DFT results

r2SCAN+rVV10 gives MoReO4Cl2 [P21/m] a lowest energy among non-FM spin configurations, referenced to FM of -118.9 meV per magnetic atom.
DFT (r2SCAN) gives B2 C3 Th3 [P2/m] a density ρ of 9.66 g cm⁻³, an energy above the lowest-energy combination of other phases of 2 meV atom⁻¹, an E_coh of 7.17 eV atom⁻¹ and an electronic DOS g(EF) of 0.30 per eV per atom. As measured, it has a density of 9.94 g/cm³ (from unit cell).
r2SCAN+rVV10 gives I10 Ni1 Y6 [P-1] a formation enthalpy of -1.4 eV atom⁻¹.
r2SCAN+U predicts that KFeTi3O8 [Cm] has a density ρ of 3.98 g cm⁻³ and an energy above the lowest-energy combination of other phases of 22 meV atom⁻¹.
r2SCAN+U predicts that Cs3 Mn2 O6 [R3m] has a density ρ of 4.55 g cm⁻³.
r2SCAN+D4 predicts that β-GaS has a density ρ of 3.92 g cm⁻³ and an energy above the lowest-energy combination of other phases of -91 meV atom⁻¹. In experiments on it, the density is 3.86 g/cm³ (hexagonal (lamellar)).
DFT (r2SCAN) gives Rh1 Sm1 Sn1 [P-62m] a density ρ of 9.50 g cm⁻³, an energy above the lowest-energy combination of other phases of -76 meV atom⁻¹ and an electronic DOS g(EF) of 0.83 per eV per atom.
hybrid DFT (HSE06) gives Al2 O12 Sr3 W2 [P-4m2] a theoretical band gap of 4.0 eV.
r2SCAN+rVV10 predicts that Ag1 Br1 Hg1 S1 [P2/m] has a density ρ of 6.84 g cm⁻³, an energy above the lowest-energy combination of other phases of -23 meV atom⁻¹ and an E_coh of 2.48 eV atom⁻¹. Measurements on Ag1 Br1 Hg1 S1 (orthorhombic) find a density of 6.59 g/cm³ (X-ray density).
DFT (r2SCAN) predicts that ordered GaSe0.5S0.5 [P6_3mc] has an average volume per atom of 24 Å³ per atom.
DFT (r2SCAN) gives B2 Co2 La1 [I4/mmm] a theoretical band gap of 0.0 eV. In the lab, it shows a band gap of 0 eV (metallic, no gap).
DFT (PBE) gives Na1 Sb1 Sr1 [Pnma] an average volume per atom of 33 Å³ per atom.